First-principles data

At the GGA-PBE level, Pd (+1.5% equibiaxial strain in (001)) shows a DOS within ~0.2 eV of EF of 2.112 states/eV per atom, a mean carrier speed at the Fermi energy of 2.949 10⁵ m/s, a free-carrier plasma energy averaged over all directions of 7.415 eV, a Drude ħω_p (ab-plane component) of 7.421 eV, an intraband plasma frequency ωp (E ∥ c) of 7.404 eV and an orientationally averaged ρλ figure of merit of 4.136 10⁻¹⁶ Ω m². As measured, unstrained Pd (Fm-3m) has a plasma energy of 5.46 eV (Drude fit by eye to infrared optical constants), a plasma energy of 6.5 eV (crystalline, Drude range up to 0.16 eV, damping 0.16 eV, optical) and a plasma energy of 6.5 eV (crystalline, Drude fit).
At the GGA-PBEsol level, Ti2Cd in I4/mmm (+1.6% biaxial strain in the (001) plane) shows a DOS within ~0.2 eV of EF of 0.693 states/eV per atom, a mean carrier speed at the Fermi energy of 2.644 10⁵ m/s, a free-carrier plasma energy averaged over all directions of 3.185 eV, a Drude ħω_p (ab-plane component) of 3.171 eV, an intraband plasma frequency ωp (E ∥ c) of 3.214 eV and an orientationally averaged ρλ figure of merit of 16.57 10⁻¹⁶ Ω m².